Simulation summary

- Cd8Zn4Se5S3Te4 in P1, no. 1: Stillinger-Weber (force field) average volume per atom 27.1 Å^3/atom
- CaMg2S3O12 in P6_3/m, no. 176: SevenNet-l3i5 (machine-learned potential) average volume per atom 13.0 Å^3/atom
- antifluorite potassium hexabromoplatinate(IV): LDA average volume per atom 27.4 Å^3/atom [measured: volume 30.80 Å³/atom (diffraction)]
- In3Ga2Sb5 in C2, no. 5: PBEsol average volume per atom 32.1 Å^3/atom
- α-NiS in P63/mmc: r2SCAN average volume per atom 13.1 Å^3/atom [measured: volume 13.60 Å³/atom (diffraction)]
- SiGeO4 in C2221: LAK average volume per atom 14.3 Å^3/atom
- AgCuIn4 in I422: PBEsol average volume per atom 20.3 Å^3/atom
- Sr2Ca2Al6O13 in Fmm2, no. 42: SevenNet-l3i5 (machine-learned potential) average volume per atom 15.9 Å^3/atom
- A15 triniobium aluminide: LDA average volume per atom 16.6 Å^3/atom
- CsNa4Ba in P-6m2, no. 187: PET-MAD-S 1.6 (machine-learned potential) average volume per atom 51.1 Å^3/atom
- In2GaAs2Sb in Imm2, no. 44: PBEsol average volume per atom 28.2 Å^3/atom
- MoAl5 in P6_322, no. 182: PBEsol average volume per atom 15.2 Å^3/atom [measured: volume 15.43 Å³/atom (diffraction)]
- In3GaP2Sb2 in Fmm2, no. 42: PBEsol average volume per atom 28.2 Å^3/atom
- SrCaZnWO6 in Pc: vdW-DF-C09 average volume per atom 12.1 Å^3/atom
- rock-salt MgSe in Fm-3m: PBE average volume per atom 20.8 Å^3/atom
- HfTiO4 in C2/m: MACE-MPA-0 (machine-learned potential) average volume per atom 13.6 Å^3/atom
- TaAsO5 in C2/c: PBEsol average volume per atom 13.8 Å^3/atom
- GaAs (gallium arsenide): r2SCAN average volume per atom 22.9 Å^3/atom [measured: volume 22.59 Å³/atom (diffraction)]
- cotunnite-type strontium hydride: r2SCAN average volume per atom 14.9 Å^3/atom [measured: volume 14.93 Å³/atom (293 K, diffraction)]
- Ge2SnSi3N8 in C2, no. 5: LDA average volume per atom 10.7 Å^3/atom
- MoAs2 in C2/m: MACE-MPA-0 (machine-learned potential) average volume per atom 17.1 Å^3/atom [measured: MoAs2 (C2): volume 16.77 Å³/atom (diffraction)]
- W3MoTe8 in Pm, no. 6: PBE+D3(BJ) average volume per atom 24.7 Å^3/atom
- HfVSe4 in P2_1/c, no. 14: PBEsol average volume per atom 21.3 Å^3/atom
- YGaO3 in R-3c, no. 167: LDA average volume per atom 10.7 Å^3/atom